Simulation summary

Pd2 Pt9 Ti1 (P4/mmm, No. 123) / r2SCAN / Ti 3d PDOS at E_F (states/eV/Ti atom): 0.29 / Pd 4d PDOS at E_F (states/eV/Pd atom): 1.13 / Pt 5d PDOS at E_F (states/eV/Pt atom): 1.15
Cl6 Li1 Nb1 Rb1 (P-31c, No. 163) / HSE06 / magnitude of the largest Nb magnetic moment within atomic spheres: 0.65 μB
Ba1 In2 Pt2 (I4/mmm, No. 139) / r2SCAN / NN Pt–Pt separation: 2.71 Å / Pt–In nearest-neighbor distance: 2.77 Å / Ba–Pt nearest-neighbor distance: 3.50 Å
Al1 La5 Si2 (I4/mcm, No. 140) / r2SCAN / Drude plasma frequency: 1.78 eV / r.m.s. Fermi speed: 2.28 ×10⁵ m/s / ρ_0 × λ: 39.0 ×10⁻¹⁶ Ω m² / min. plasma freq.: 1.76 eV / max. plasma freq.: 1.79 eV / resistivity scaling figure of merit ρλ for the best axis: 38.3 ×10⁻¹⁶ Ω m²
Ag2 Ba1 Se2 Si1 Te2 (C2, No. 5) / r²SCAN+rVV10 / electron effective mass along b: 0.36 m_e / electron effective mass in a direction tilted 10 degrees from the perpendicular to the ab plane: 0.44 m_e / effective electron mass at 10° to the a direction: 0.54 m_e
As2 Ba1 Fe1 Ru1 (I-4m2, No. 119) / r2SCAN / log-log slope of magnetic moment versus volume: 0.60 / bulk modulus (K): 74.6 GPa
As2 Cs2 Hg1 K2 (R-3m, No. 166) / r²SCAN+rVV10 / average volume per atom: 42.0 Å³ per atom
RbAuF6 (R-3) / r2SCAN / single-crystal elastic constant C15: -0.4 GPa
Ba1 Pd3 Si1 (Imma, No. 74) / r2SCAN / density of states at the Fermi level: 0.42 per eV per atom
NbCoAl5 (P4/mmm) / r2SCAN / wavelength of the dip in reflectivity: 400 nm / reflectance at the local minimum of the reflection spectrum: 39 %
Ba6 Br2 Cl1 N3 (P-3m1, No. 164) / r²SCAN+rVV10 / magnitude of e²qQ/h at the Cl site: 2.07 MHz / position of the highest-frequency peak in the chlorine NQR spectrum: 1.03 MHz
C12H16N2O12 (P-1, No. 2) / r²SCAN+rVV10 / average volume per atom: 8.6 Å³ per atom; vs experiment: volume = 9.24 Å³/atom (293 K, diffraction)
TiNb2Pt (Ama2) / r2SCAN / average Bader volume per Ti atom: 10.6 Å³ / average Bader volume per Nb atom: 16.0 Å³ / average Bader volume per Pt atom: 24.6 Å³
Al3 Fe6 Mn1 (P2_1/m, No. 11) / r2SCAN / single-crystal elastic constant C11: 249 GPa / single-crystal elastic constant C12: 29.2 GPa / single-crystal elastic constant C13: 88.9 GPa / single-crystal elastic constant C22: 280 GPa / single-crystal elastic constant C23: 127 GPa / single-crystal elastic constant C33: 173 GPa
Mo1 W1 (P2_1/m, No. 11) / r2SCAN / mean imaginary part of the interband dielectric function from 800 to 2500 nm: 21
Al1 C1 V2 (R-3m, No. 166) / r2SCAN / CIE L*: 75 / color coordinate a*: -1 / CIELAB b* (+ yellow, − blue): -1 / C*: 2